Simulation summary

r2SCAN+D3(BJ) gives O6Ra2SnZr (Fm-3m) ((001)-plane biaxial strain: +2%, cell clamped out of plane) a mean electronic relative permittivity of 4.415, a long-wavelength refractive index (mean over directions) of 2.101 and a birefringence (extraordinary less ordinary index) of -0.001. Experimentally, CaCd2Sb2 (P-3m1) at ambient pressure has a thermal conductivity of 1.06 W/(m K) (295 K, less the electrons' part, measured total less a negligible Wiedemann-Franz part). r²SCAN predicts that CaCd2Sb2 (P-3m1) (at 6 gigapascals) (remark: doubtful) has a mean electronic relative permittivity of 13.24, a mean lattice thermal conductivity at 300 K of 3.043 W/(m K), a lattice thermal conductivity across the c axis at 300 K of 3.133 W/(m K), a lattice thermal conductivity along the c axis at 300 K of 2.863 W/(m K), a mean lattice thermal conductivity at 300 K with a single isotope of each element of 3.063 W/(m K) and a long-wavelength refractive index (mean over directions) of 3.638. EV93 gives In2AlGaS6 (P1) a mean electronic relative permittivity of 5.292 and a long-wavelength refractive index (mean over directions) of 2.300. GGA-PBEsol predicts that Al2S2Se2Zn (P2) has a mean electronic relative permittivity of 6.036 and a long-wavelength refractive index (mean over directions) of 2.457. AK13 gives NaO2Cl (C2/c) (-0.5% uniaxial strain along [001]) a mean electronic relative permittivity of 2.232 and a long-wavelength refractive index (mean over directions) of 1.494. GGA-PBEsol predicts that F2Sr2Te2Zn (P-4m2) (ε_biax = +3.6% in the (100) plane) (remark: doubtful) has a mean electronic relative permittivity of 5.810 and a long-wavelength refractive index (mean over directions) of 2.410. GGA-PBEsol gives As2CsMg4P (P4/mmm) (at 1.5 gigapascals) (remark: doubtful) a mean electronic relative permittivity of 7.655 and a long-wavelength refractive index (mean over directions) of 2.767. r²SCAN predicts that K2Pb2S3 (C2/m) has a mean electronic relative permittivity of 5.559 and a long-wavelength refractive index (mean over directions) of 2.358. AM05 gives RbSTl (R3m) a mean electronic relative permittivity of 5.463 and a long-wavelength refractive index (mean over directions) of 2.337. GGA-PBEsol predicts that CsNaPdH2 (I4mm) (+0.75% biaxial strain in the (001) plane) (remark: doubtful) has a mean electronic relative permittivity of 8.062 and a long-wavelength refractive index (mean over directions) of 2.839. In experiments on unstrained GaN (wurtzite, P63mc), the electronic permittivity is 5.35 (high-frequency) and the refractive index is 2.4 (at 555 nm, 300 K). LDA gives wurtzite GaN (P63mc) (ε_biax = +3% in the (10-10) plane) a mean electronic relative permittivity of 6.146 and a long-wavelength refractive index (mean over directions) of 2.479. HLE16 predicts that H6KRhSr (F-43m) (ε_biax = +2% in the (110) plane) has a mean electronic relative permittivity of 3.156 and a long-wavelength refractive index (mean over directions) of 1.776. GGA-PBEsol gives ordered In0.4Ga0.2Al0.4N (Imm2) (remark: doubtful) a mean electronic relative permittivity of 6.322, a mean lattice thermal conductivity at 300 K of 76.44 W/(m K), a mean lattice thermal conductivity at 300 K with a single isotope of each element of 78.20 W/(m K) and a long-wavelength refractive index (mean over directions) of 2.514. GGA-PBEsol predicts that AgCuAl2S4 (I-42m) (remark: doubtful) has a mean electronic relative permittivity of 6.514 and a long-wavelength refractive index (mean over directions) of 2.552. GGA-PBEsol gives CsHgLiS2 (I-4m2) (remark: doubtful) a mean electronic relative permittivity of 5.707 and a long-wavelength refractive index (mean over directions) of 2.389. GGA-PBEsol predicts that Cs3La3Te5S (Cm) has a mean electronic relative permittivity of 6.110 and a long-wavelength refractive index (mean over directions) of 2.472.